Computed values

Formula & Space group & Case & Theory & Remark & Result & expt. \\
\hline
full-Heusler TiCo$_{2}$Sn & - & substitutional Zn on the Co site (ZnCo), 1 in 16 & GGA-PBEsol & - & density of states within about 0.4 eV of the Fermi level 0.531 states/eV per atom; spin polarisation near the Fermi level 3.34 %; net spin moment of the cell 14.84 μB; largest spin moment on one atom 1.072 μB & - \\
ZrSi2 & Fddd & (001) surface, 8.9 Å film & PET-OMAD-S (machine-learned potential) & - & surface energy 1.7 J/m² & - \\
TaMoO$_{4}$ & P2$_{1}$/c, #14 & (001) slab, 7.4 Å film & GGA-PBE & - & density of states within about 0.2 eV of the Fermi level 0.330 states/eV per atom & - \\
K2BiSbF12 & Cmmm & - & GGA-PBEsol & doubtful & hole mass (harmonic mean over directions) 6.478 m_e & - \\
ZrTiN$_{2}$ & R-3m, #166 & (11-20) slab, 4.7 Å film & r²SCAN & - & calculated band gap 0.0 eV & - \\
TaNbN$_{2}$ & P-3m1, #164 & - & GGA-PBEsol & - & lattice constant a 2.900 Å; lattice constant c 5.832 Å; density 11.80 g/cm³; mean distance to the nearest neighbour 2.211 Å; shortest distance between two atoms 2.203 Å & - \\
LuScTi$_{2}$O$_{7}$ & C2, #5 & substitutional vanadium on the Ti site, 25% V & PBE+U & - & net spin moment of the cell 1 μB; largest spin moment on one atom 0.909 μB & - \\
Sr$_{2}$HfTiO$_{6}$ & I4/m, #87 & substitutional N on the O site (NO) (6-fold site), 16.7% N & rSCAN & - & net spin moment of the cell 1 μB; largest spin moment on one atom 0.288 μB & - \\
LaCo$_{2}$Ge$_{2}$ & I4/mmm, #139 & (101) slab, 3.8 Å film & revPBE & - & surface energy 1.3 J/m² & - \\
In2Ga3AlAs5P & P1 & - & rSCAN & doubtful: it includes the strain energy of another functional's geometry & formation energy -0.5 eV per atom & - \\
Sn3GeO8 & Pmmm & neutral O vacancy (site 1 of 4), 24-atom cell & LAK & - & calculated widest gap near the Fermi level 1.762 eV; calculated gap between filled and empty levels 1.762 eV & - \\
Hf$_{2}$N$_{2}$S & Immm, #71 & neutral S monovacancy (VS), 25-atom cell & PBE0@PBE & doubtful & calculated widest gap near the Fermi level 1.798 eV & - \\
Ta$_{3}$N$_{5}$ & Cmcm, #63 & (001) slab, 10.3 Å film & PW91 & doubtful: it includes the strain energy of another functional's geometry & surface energy 1.7 J/m² & - \\
orthorhombic CrVO$_{4}$ & Cmcm, #63 & - & GGA-PBE & - & magnetic moment 0.5 μB per atom & - \\
NbSiAs & P4/nmm, #129 & - & r²SCAN & - & lattice constant a 3.502 Å; lattice constant c 7.915 Å & a = 3.491, c = 7.899 Å (diffraction) \\
In$_{10}$Al$_{2}$AsPSb$_{10}$ & P1, #1 & - & MACE-MPA-0 (machine-learned potential) & - & longitudinal speed of sound in a polycrystal 3.636 km/s; transverse speed of sound in a polycrystal 1.891 km/s; elastic Debye temperature 195.3 K & - \\
GaAlSbAs & R3m, #160 & substitutional Te on the Sb site (TeSb), 1 in 7 & PET-MAD-S 1.6 (machine-learned potential) & - & substitution energy -0.2 eV & - \\
10H-PbI$_{2}$ & - & 2D form, 1 layer & PBE+D3 & - & electron affinity 3.8 eV & - \\
BN & Cmc2$_{1}$, #36 & neutral B monovacancy (VB), under +1% of biaxial strain in the (11-20) plane, 32-atom cell, N-rich & PET-OMat-S (machine-learned potential) & - & formation energy 5.6 eV & - \\
TiSn$_{2}$S$_{6}$ & C2/m, #12 & 2D form, 2 layers & LDA & - & electron affinity 6.2 eV & - \\
rhombohedral AlF$_{3}$ & - & - & GGA-PBEsol & - & lattice constant a 4.946 Å; lattice constant c 12.51 Å & a = 4.925, c = 12.448 Å (VF3 type) \\
YScIn2N4 & Cm & (010) surface, 6.6 Å film & GGA-PBEsol & - & mean distance to the nearest neighbour 2.138 Å; distance between the film's outermost nuclei 5.215 Å; shortest distance between two atoms 2.035 Å & - \\
Ni2GeSi & P21/m & (010) surface, 6.8 Å film & GGA-PBEsol & - & mean distance to the nearest neighbour 2.269 Å; distance between the film's outermost nuclei 5.322 Å; shortest distance between two atoms 2.241 Å & - \\
Co$_{3}$Fe & Pm-3m, #221 & (111) slab, 4.0 Å film & GGA-PBEsol & - & surface energy 2.5 J/m² & - \\
B$_{2}$O$_{3}$ & R-3c, #167 & 2D form, 2 layers & rev-vdW-DF2 & - & cleavage energy 0.3 J/m² & - \\
Ti$_{3}$Pt$_{3}$Ge$_{2}$Si & I-4m2, #119 & - & GGA-PBE & without LO-TO splitting & highest zone-center phonon 321 cm⁻¹ & - \\
Ta3Nb2C5 & C2/m & - & GGA-PBEsol & - & density of states within about 0.4 eV of the Fermi level 0.337 states/eV per atom & - \\
Si$_{3}$Ge$_{5}$ & P-43m, #215 & - & GGA-PBE & doubtful: it includes the strain energy of another functional's geometry & energy of mixing from Si and Ge in the Fd-3m structure 20.51 meV/atom & - \\
PbRe$_{2}$O$_{6}$ & R-3m, #166 & substitutional Bi on the Re site (BiRe), 1 in 6 & MACE-MPA-0 (machine-learned potential) & - & substitution energy 1.0 eV & - \\
W$_{2}$SSe$_{3}$ & P2$_{1}$/m, #11 & 2D form, 1 layer & PBE+D3(BJ) & doubtful & electron effective mass 0.48 electron masses & - \\
SnSi3 & Fmm2 & (100) surface, 8.1 Å film, hydrogen-capped & PW91 & doubtful: it includes the strain energy of another functional's geometry & surface energy relative to the bulk and H2 molecules 0.161 J/m² & - \\
NiAs-type CrTe & P63/mmc & (11-20) surface, 6.1 Å film & HSE & doubtful: this k-mesh is coarse for a metal & work function 4.5 eV & - \\